Computed values

[GGA-PBEsol] TiWTe8 (space group P422, tetragonal), lattice parameters set to HfWTe8 values: density of electronic states g(E) within roughly 0.2 eV on either side of the Fermi level = 0.311 states/eV per atom
[GGA-PBE] ditantalum silicide (space group I4/mcm, tetragonal), (001) in-plane biaxial strain of +1%: density of electronic states g(E) within roughly 0.2 eV on either side of the Fermi level = 0.561 states/eV per atom
[r2SCAN+rVV10] ScBiTi2O6 (space group R3, rhombohedral): density of electronic states g(E) within roughly 0.2 eV on either side of the Fermi level = 0.281 states/eV per atom, spin polarization near the Fermi level = 97.76 %, largest local magnetic moment (spin contribution) = 0.667 μ_B
[GGA-PBE] PbSn (space group P3m1), on the lattice of PbGe: density of electronic states g(E) within roughly 0.2 eV on either side of the Fermi level = 0.437 states/eV per atom
[vdW-DF-cx] AlBNSb (space group Cm), -1.5% uniaxial strain along [010]: density of electronic states g(E) within roughly 0.2 eV on either side of the Fermi level = 0.325 states/eV per atom
[GGA-PBEsol] CoPtNi (space group P3m1, trigonal): density of electronic states g(E) within roughly 0.2 eV on either side of the Fermi level = 1.173 states/eV per atom, ⟨v_F⟩ = 3.267 10⁵ m/s, spin polarization near the Fermi level = -70.41 %, largest local magnetic moment (spin contribution) = 1.813 μ_B, direction-averaged Drude plasma frequency = 6.649 eV, free-carrier plasma energy in the ab plane = 7.177 eV
[r²SCAN] Y2In (space group P63/mmc): density of electronic states g(E) within roughly 0.2 eV on either side of the Fermi level = 1.181 states/eV per atom
[r²SCAN] WTaSi2 (space group P-6m2): density of electronic states g(E) within roughly 0.2 eV on either side of the Fermi level = 0.484 states/eV per atom, ⟨v_F⟩ = 4.877 10⁵ m/s
[WC] Ru2FeSn (space group Fm-3m), +2.4% biaxial strain in the (001) plane: density of electronic states g(E) within roughly 0.2 eV on either side of the Fermi level = 0.649 states/eV per atom, ⟨v_F⟩ = 3.409 10⁵ m/s, spin polarization near the Fermi level = 55.02 %, largest local magnetic moment (spin contribution) = 3.183 μ_B [measured: Ru2FeSn (Fm-3m): ordered moment 3.16 μB (for Fe, at 15 K, by neutron diffraction, on a powder)]
[GGA-PBE] Fe3CoPt4 (space group C2/m, monoclinic), [001] axis strained uniaxially by -0.5%: density of electronic states g(E) within roughly 0.2 eV on either side of the Fermi level = 0.645 states/eV per atom, spin polarization near the Fermi level = -40.16 %, largest local magnetic moment (spin contribution) = 3.020 μ_B, energy relative to the unstrained structure = 0.315 meV per atom, uniaxial stress (+ tensile, − compressive) = -1.331 GPa
[r²SCAN] RuCoNiSi6 (space group P3m1): density of electronic states g(E) within roughly 0.2 eV on either side of the Fermi level = 0.322 states/eV per atom
[GGA-PBE] L12 MnNi3 (space group Pm-3m): density of electronic states g(E) within roughly 0.2 eV on either side of the Fermi level = 1.013 states/eV per atom, ⟨v_F⟩ = 2.634 10⁵ m/s, spin polarization near the Fermi level = 2.47 %, largest local magnetic moment (spin contribution) = 3.259 μ_B [measured: ordered moment 3.18 μB (Cu3Au type, ordered, for Mn, 298 K, neutron diffraction)]
[RPBE] TiMoN2 (space group P4/mmm, tetragonal): density of electronic states g(E) within roughly 0.2 eV on either side of the Fermi level = 0.605 states/eV per atom, ⟨v_F⟩ = 5.184 10⁵ m/s
[LDA] Y2PCl3 (space group P4/mmm, tetragonal), (100) in-plane biaxial strain of -4.5%: density of electronic states g(E) within roughly 0.2 eV on either side of the Fermi level = 0.223 states/eV per atom
[revPBE] SnTiC2 (space group R-3m): density of electronic states g(E) within roughly 0.2 eV on either side of the Fermi level = 0.224 states/eV per atom, ⟨v_F⟩ = 4.945 10⁵ m/s
[GGA-PBE] NaGdGa6 (space group P4/mmm): density of electronic states g(E) within roughly 0.2 eV on either side of the Fermi level = 0.505 states/eV per atom, spin polarization near the Fermi level = -5.57 %, largest local magnetic moment (spin contribution) = 6.798 μ_B
[GGA-PBEsol] Ru2Si (space group P6_3/mmc, hexagonal), at p = 6 GPa: density of electronic states g(E) within roughly 0.2 eV on either side of the Fermi level = 1.281 states/eV per atom
[r²SCAN] TiZr2TaSi4 (space group Pmmm, orthorhombic): density of electronic states g(E) within roughly 0.2 eV on either side of the Fermi level = 0.455 states/eV per atom
[LAK] HTT lanthanum copper oxide, (110) in-plane biaxial strain of +3.6%: density of electronic states g(E) within roughly 0.2 eV on either side of the Fermi level = 0.123 states/eV per atom
[r²SCAN] CoNiGeSi (space group Pmm2), -2% biaxial strain in the (100) plane (remark: doubtful: the average over energy may be far from the value at the Fermi level itself, and can even change the other way): density of electronic states g(E) within roughly 0.2 eV on either side of the Fermi level = 0.534 states/eV per atom
[GGA-PBE] ordered NiGe0.5Si0.5 (space group Pmc2_1, orthorhombic): density of electronic states g(E) within roughly 0.2 eV on either side of the Fermi level = 0.303 states/eV per atom
[GGA-PBEsol] rock-salt HfN (space group Fm-3m): density of electronic states g(E) within roughly 0.2 eV on either side of the Fermi level = 0.302 states/eV per atom, ⟨v_F⟩ = 10.91 10⁵ m/s
[GGA-PBE] divanadium pentoxide (space group Cmmm, orthorhombic): density of electronic states g(E) within roughly 0.2 eV on either side of the Fermi level = 0.191 states/eV per atom
[GGA-PBE] ordered Zr0.25Hf0.75Si (space group Pmmm, orthorhombic): density of electronic states g(E) within roughly 0.2 eV on either side of the Fermi level = 0.428 states/eV per atom